Computed values

compound & symmetry & case & measured & theory & result \\
\hline
trigonal intermetallic ZrTi$_3$Mn$_6$Co$_2$ (10$\bar{1}$3) surface & P3m1 & - & - & DFT-r2SCAN & surface energy 2.09 J/m2 \\
orthorhombic HfP$_2$Se$_7$ & Fdd2 & - & - & r2SCAN+rVV10 & formation energy -0.47 eV/atom \\
monoclinic Ga$_7$C (gallium carbide) & C2/m & - & - & PET-MAD, harmonic, on a structure that the potential relaxed and DFT didn't & lowest optical phonon at Γ (negative if imaginary) by a learned potential -30 cm⁻¹; highest phonon at Γ without the LO shift by a learned potential 1478 cm⁻¹; lowest phonon among the waves that double the cell (negative if imaginary) by a learned potential -30 cm⁻¹; most imaginary phonon (negative, or 0 if there is none) by a learned potential -30 cm⁻¹; top of the phonon spectrum by a learned potential 1526 cm⁻¹ \\
tetragonal MnFe$_4$N$_5$ (manganese iron nitride) & I$\bar{4}$m2 & - & - & DFT-r2SCAN & density 5.32 g/cm³; energy above competing phases 26 meV/atom; cohesive energy 4.79 eV/atom; states at Fermi level 0.17 per eV per atom \\
rhombohedral KInSe$_2$ (potassium indium selenide) & R$\bar{3}$m & - & KInSe2 (C2/c): volume = 31.17 Å³/atom (diffraction) & DFT-r2SCAN & volume 27.4 Å³/atom \\
tetragonal Cr$_3$S$_4$ (chromium sulfide) & I4$_1$/amd & double counting: fixed, bands: pbesol, kelvin: 300 & - & PBEsol+DMFT at 300 K with a fixed double counting, paramagnetic & paramagnet's gap by DMFT 0.0 eV; paramagnet's largest lasting local moment along one axis by DMFT 3.88 μB; largest instantaneous local moment along one axis by DMFT 4.00 μB \\
monoclinic Sn$_3$GeTe$_4$ & Cm & - & - & r2SCAN+rVV10 & volume 30.8 Å³/atom \\
Ca2CdO3 & I4/mmm & - & - & r2SCAN+rVV10 & magnetic moment 0.00 μB/atom \\